How well do first-principles methods describe Mn3Fe2Si3 (P63/mcm)?

### Lattice constant a
| source | value | notes |
|---|---|---|
| r²SCAN | 6.915 Å | calculated |
| GGA-PBEsol | 6.571 Å | calculated |
| measured | 6.853 Å | hexagonal Mn5Si3-type, single crystal, 300 K, synchrotron single-crystal X-ray diffraction |
| measured | 6.863 Å | 300 K, time-of-flight neutron powder diffraction |

### Lattice constant c
| source | value | notes |
|---|---|---|
| GGA-PBEsol | 4.605 Å | calculated |
| r²SCAN | 4.701 Å | calculated |
| measured | 4.756 Å | hexagonal Mn5Si3-type, single crystal, 300 K, synchrotron single-crystal X-ray diffraction |
| measured | 4.763 Å | 300 K, time-of-flight neutron powder diffraction |